Simulation summary

- KLaSn2O6 (P4/mmm, No. 123), (001) biaxial strain, ε∥ = +3%, ε⊥ = 0: PBEsol theoretical direct gap Eg,dir 1.392 eV
- ordered InP0.375As0.625 (Pm, No. 6), Pm ordering, 46% unlike pairs: r2SCAN ρ 5.246 g/cm3, average nearest-neighbor distance ⟨dNN⟩ 2.590 Å, unit-cell edge length a 10.45 Å, b lattice parameter 4.265 Å, c-axis length 10.45 Å, angle β between the conventional lattice vectors a and c 109.5 °
- In3Ga3P4Sb2 (Cm, No. 8): vdW-DF average volume per atom 28 Å3/atom
- AuAgGa4 (Pmn21, No. 31): PET-OMAD-S (machine-learned potential) (remark: doubtful: it relaxed to a cell whose proportions differ from the given one's by over 8%) average volume per atom 17 Å3/atom
- ordered Ge0.5Si0.5O2 (Cmmm, No. 65): GW (G₀W₀@LDA) theoretical direct gap Eg,dir 5.475 eV
- Ta2NbN3 (P63/mmc, No. 194): PW91 (remark: doubtful: it includes the strain energy of another functional's geometry) enthalpy of formation -1.0 eV atom⁻¹
- anti-NiAs-type niobium nitride, starting from the NiAs-type structure: BLYP density of states within about 0.2 eV of the Fermi energy 0.340 states/eV per atom, avg. Fermi velocity vF 4.211 10⁵ m/s, total energy with respect to the NaCl-type structure -49.76 meV per atom
- ordered Sn0.5Ge0.5O2 (Pmn21, No. 31), uniaxially strained by +1% along [100]: rigid-ion Morse (force field) average volume per atom 11 Å3/atom
- RhAgCuAl (F-43m, No. 216): MS2 average volume per atom 14 Å3/atom
- YTaO4 (yttrium tantalate) (P2/c, No. 13): LDA theoretical direct gap Eg,dir 4.433 eV [lab value: YTaO4 (C2/c): band gap = 5.0 eV (transmittance)]
- PtCo3SiS2 (R-3m, No. 166): RPBE density of states within about 0.2 eV of the Fermi energy 0.697 states/eV per atom, spin polarization near EF -4.68 %, largest local spin magnetic moment μ_spin 0.763 Bohr magnetons
- AuAgZn2 (Fm-3m, No. 225): LAK density of states within about 0.2 eV of the Fermi energy 0.231 states/eV per atom, avg. Fermi velocity vF 14.71 10⁵ m/s
- NaSrLaTeO6 (F-43m, No. 216): HSE06 theoretical direct gap Eg,dir 5.122 eV
- NbWTe3S, sheet, in the NbWSe3S lattice: PBEsol work function Φ 4.7 eV
- Zr10CrSb5 (I422, No. 97), +2% [110] uniaxial strain, lateral dimensions fixed: PBEsol average nearest-neighbor distance ⟨dNN⟩ 2.837 Å, shortest Sb–neighbor distance in the first coordination shell 2.744 Å, maximum first-shell bond length around antimony 3.282 Å
- Lu2Sc2Si3 (P-6m2, No. 187): MACE-MPA-0 (machine-learned potential) average volume per atom 25 Å3/atom
- Mg2TiSiO6 (R3), at 3 GPa: PBE lowest zone-center optical phonon frequency (negative if imaginary) 238.3 cm⁻¹, ε∞ (isotropic average) 4.043, long-wavelength index of refraction (isotropic average) 2.011, birefringence n∥ − n⊥ relative to the optic axis -0.197
- CoAg (Cmmm, No. 65): PBE unit-cell edge length a 2.814 Å, b lattice parameter 4.523 Å, c-axis length 4.636 Å, ρ 9.390 g/cm3, average nearest-neighbor distance ⟨dNN⟩ 2.663 Å, smallest separation between any silver atom and another atom 2.663 Å
- 2H delafossite copper indium oxide: GW (G₀W₀@PBE) theoretical band gap 1.5 eV
- Pt3SeS5, sheet: rSCAN (remark: doubtful) EA 4.8 eV
- NiFe (Pm-3m, No. 221), at a pressure of 7.5 GPa: revPBE average volume per atom 11 Å3/atom [lab value: NiFe (P4/mmm) at ambient pressure: volume = 11.49 Å³/atom (diffraction)]
- ZrSn3S4Se4 (P3m1, No. 156), +2.4% equibiaxial strain in (0001): HSEsol theoretical direct gap Eg,dir 1.394 eV
- L11 PtAg (R-3m): PBE average volume per atom 16 Å3/atom
- cubic gallium antimonide: PBE0 theoretical band gap 0.9 eV [lab value: band gap = 0.8 eV (80 K, optical absorption edge)]
- ordered Mg0.25Zn0.75O (Pmm2, No. 25), uniaxially strained by +1.6% along [100]: r2SCAN average volume per atom 12 Å3/atom
- VO2 (vanadium dioxide) (P42/mnm, No. 136), in the SnO2 lattice: LDA elastic constant C44 39.23 GPa, largest local spin magnetic moment μ_spin 1.113 Bohr magnetons
- ReO3-type tungsten trioxide, uniaxially strained by -1.5% along [111]: GW (G₀W₀@PBE) theoretical direct gap Eg,dir 1.974 eV [lab value: unstrained WO3 (P21/c): smallest direct gap = 3.5 eV (direct optical gap, photoelectrochemical)]
- FeCoO4, sheet, +1% in-plane biaxial strain: PBEsol theoretical band gap 0.0 eV
- MgAg5Cd4 (P4/mmm): TPSS density of states within about 0.2 eV of the Fermi energy 0.253 states/eV per atom
- delafossite PdCoO2: PBE (remark: doubtful) density of states within about 0.2 eV of the Fermi energy 0.153 states/eV per atom, avg. Fermi velocity vF 5.402 10⁵ m/s
- matlockite-type BaFBr, +2.4% [110] uniaxial strain, lateral dimensions fixed: TPSS theoretical band gap 5.0 eV [lab value: unstrained BaFBr (P4/nmm): band gap = 8.3 eV (excitation spectrum threshold)]
- Ta5Ge3 (I4/mcm, No. 140), +1% [110] uniaxial strain, lateral dimensions fixed: PET-OMat-S (machine-learned potential) energy relative to the unstrained structure 1.798 meV per atom, uniaxial stress (+ tensile, − compressive) 3.380 GPa